First-principles data

When a neutral As vacancy (site 4 of 8) in As4P (Cm) (30-atom cell) is calculated with PBE+D3(BJ), the mean outward NN displacement Δr around the defect is 0.094 Å and the maximum displacement of a host atom from its unrelaxed position is 0.231 Å.

We ran DFT (PBE) on polar orthorhombic HfO2 (100) (Pca21, #29) (7.9 Å slab) and found that its ionisation energy is 7.06 eV.

We ran PBE+D3(BJ) on a sheet of BiSbS3 (Cm) (2 layers) (remark: doubtful) and found that its electron affinity (EA) is 5.32 eV.

When substitutional Ga on the Al site (Ga(Al)) (next to 8 Al, 1 Nb, 1 Ti and 2 W) in orthorhombic Ti-Nb-W-Al compound TiNbW2Al12 (Fmmm, #69) (1 of 24 replaced) is calculated with DFT (PBE) (remark: doubtful: it includes the strain energy of another functional's geometry), the substitution energy E_sub is 0.26 eV.

When a neutral Sn vacancy (site 1 of 3) in Sn3Ge5 (P3m1) (32-atom cell) is calculated with DFT (PBE), the mean outward NN displacement Δr around the defect is -0.338 Å and the maximum displacement of a host atom from its unrelaxed position is 0.515 Å.

We ran revPBE+D3(BJ) on orthorhombic ordered GaP0.5As0.5 (100) (Pmn21, #31) (5.9 Å slab) and found that its computed E_g is 1.06 eV. Experimentally, bulk GaP0.5As0.5 (alloy, F-43m) has a band gap of 2.05 eV.

We ran PBE+D3(BJ) on LuVS6 (Pm) and found that its formation energy from the elements is -0.98 eV per atom.

When the (010) surface of PtGe2 (Pnnm) (12.6 Å film) is calculated with rSCAN (remark: doubtful: it includes the strain energy of another functional's geometry), the E_surf is 1.11 J/m2.

We ran DFT (PBEsol) on a (100) film of ZnO (about 11 Å thick, with Mg for the outermost Zn) and found that its ionisation energy is 5.25 eV.

We ran DFT (PBE) on the (11-20) facet of hexagonal titanium arsenide (TiAs) (P63/mmc, #194) (9.1 Å slab) and found that its work function Φ is 4.23 eV.

We ran DFT (PBEsol) on the (11-20) surface of MgPbCSe (R3m) (5.9 Å film) (remark: doubtful: the cells may differ in a second way, such as a distortion that only some of them made, so their differences needn't come from the stated change) and found that its ionisation energy is 4.39 eV.

We ran DFT (PBE) on the (10-10) facet of trigonal copper nickel telluride (CuNiTe2) (P-3m1, #164) (3.6 Å slab) and found that its work function Φ is 4.52 eV.

When Cu3O4 (Fd-3m) is calculated with DFT (PBEsol), the magnetic moment is 0.30 μB/atom.

We ran DFT (PBEsol) on substitutional In on the Cd site (In(Cd)) in tetragonal ordered Mg0.5Cd0.5Te (P-4m2, #115) (In doping level: 25%) and found that its lattice parameter a is 4.620 Å, its unit cell dimension c is 6.479 Å, its ⟨d⟩ from the doped site to its 4 NNs is 2.930 Å and its relative change in mean atomic volume is 2.331 %.

When orthorhombic ordered Zr0.5Ti0.5N (010) (Pmmn, #59) (8.8 Å slab) is calculated with r2SCAN+rVV10, the DOS within ~0.2 eV of E_F is 0.406 states/eV per atom.

When orthorhombic nickel zinc germanide (Ni3Zn3Ge2) (Pmm2, #25) is calculated with vdW-DF2 (remark: doubtful: it includes the strain energy of another functional's geometry), the formation energy from the elements is 0.12 eV per atom.

We ran rev-vdW-DF2 on an ultrathin sheet of 3R-MoS2 (R3m, #160) (3-layer) (remark: doubtful) and found that its ionisation energy is 5.57 eV. In experiments on MoS2 (2H monolayer, P63/mmc), the ionisation energy is 6.02 eV (monolayer, UPS).

When tetragonal strontium gold silicide (SrAuSi3) (I4mm, #107) (at a (001) biaxial strain of +0.75%, indices referred to the ordered structure's axes) is calculated with optB86b-vdW, the DOS within ~0.4 eV of E_F is 0.259 states/eV per atom.

When monoclinic Ir-Pd compound Ir4Pd (100) (C2/m, #12) (7.9 Å slab) is calculated with DFT (PBE), the DOS within ~0.2 eV of E_F is 1.323 states/eV per atom.

We ran DFT (PBEsol) on substitutional Te on the Cl site (Te(Cl)) (9-fold site) in monoclinic BaClF2ISr (Pm, #6) (Te doping level: 25%) and found that its lattice parameter a is 8.138 Å, its length of lattice vector b is 4.301 Å, its unit cell dimension c is 8.621 Å, its ⟨d⟩ from the doped site to its 9 NNs is 3.435 Å and its relative change in mean atomic volume is 3.217 %.

We ran r2SCAN+rVV10 on an ultrathin sheet of trigonal BiGe2S5Sb (P3m1, #156) (1 ML) (remark: doubtful) and found that its ionisation energy is 5.89 eV.

We ran DFT (PBEsol) on cubic Pt-Cu-Ni compound PtCuNi (F-43m, #216) and found that its maximum spin magnetic moment on a single atom is 0.692 μ_B.

When a neutral Fe-on-Mn antisite in FeMn (Pm-3m) (32-atom cell, Fe-rich) is calculated with DFT (PBEsol), the defect formation enthalpy ΔH_f is 0.09 eV.

When a neutral vacancy on the Zn sublattice (V(Zn)) (site 3 of 3) in trigonal zinc indium sulfide (Zn3In2S6) (P3m1, #156) (33-atom cell, μ_i = μ_i(pure element)) is calculated with optB88-vdW (remark: doubtful: it includes the strain energy of another functional's geometry), the defect formation enthalpy ΔH_f is 2.22 eV.